Computed values

| formula | symmetry | system | method | average volume per atom [Å^3/atom] | expt. |
|---|---|---|---|---|---|
| ordered Zr0.5Ti0.5Te2 | P2/m | - | HSE06+D3(BJ) | 26 | - |
| Hf2MoPd | P4/mmm | - | r2SCAN | 18 | - |
| CaPb4S5 | Immm | - | r²SCAN+rVV10 | 26 | - |
| stannite CuZn2InS4 | I-42m | - | PET-MAD-S 1.6 (machine-learned potential) | 20 | - |
| YPdCdGe2 | F222 | - | PET-OMat-S (machine-learned potential) | 20 | - |
| BaAs2Sb | C2/m | - | PET-OMAD-S (machine-learned potential) | 30 | - |
| TiNbPd2 | P4/mmm | - | r2SCAN | 16 | - |
| γ-TiAl | P4/mmm | -2% uniaxial strain along [001] | BEEF-vdW | 16 | - |
| Hf2Ti2C | P-3m1 | - | MACE-MPA-0 (machine-learned potential) | 17 | - |
| Ta2CoAl3 | R-3m | +0.5% uniaxial strain along [11-20] | PBEsol | 14 | - |
| KRbPdO2 | C2/m | - | SevenNet-l3i5+D3(BJ) (machine-learned potential) | 17 | - |
| epsilon-Bi2O3 | - | - | LDA | 17 | volume 17.62 Å³/atom (293 K, diffraction) |